First-principles data

alpha-Li3N, on the r2SCAN structure by G0W0 from r2SCAN -> calculated band-gap energy 2.3 eV; vs lab value: band gap 2.18 eV (hexagonal alpha-Li3N, single crystal, optical measurement)
In4Te3 in #58 by RPBE -> V/N 37 Å³/atom; vs lab value: volume 31.62 Å³/atom (diffraction)
defect chalcopyrite ZnGa2Se4 by vdW-DF3-opt2 -> V/N 24 Å³/atom
barite-type BaCrO4, on the r2SCAN structure by r2SCAN with spin-orbit coupling -> calculated band-gap energy 3.2 eV; vs lab value: band gap 2.63 eV (powder, UV-visible diffuse reflectance)
HfGeO4 in #88 by rVV10 -> elastic stiffness c33 309 GPa, elastic stiffness c44 75.8 GPa, elastic stiffness c66 102 GPa
La2MgTiO6 in P21/c by PBE0 -> calculated band-gap energy 5.8 eV
rutile-type NiF2 by MS2 -> a-axis length 4.659 Å, cell parameter along the c axis 3.066 Å; vs lab value: a = 4.651, c = 3.084 Å (tetragonal)
tetragonal FeTe in P4/nmm by PBE+U -> a-axis length 4.423 Å, cell parameter along the c axis 6.718 Å; vs lab value: a = 3.825, c = 6.291 Å (PbO structure)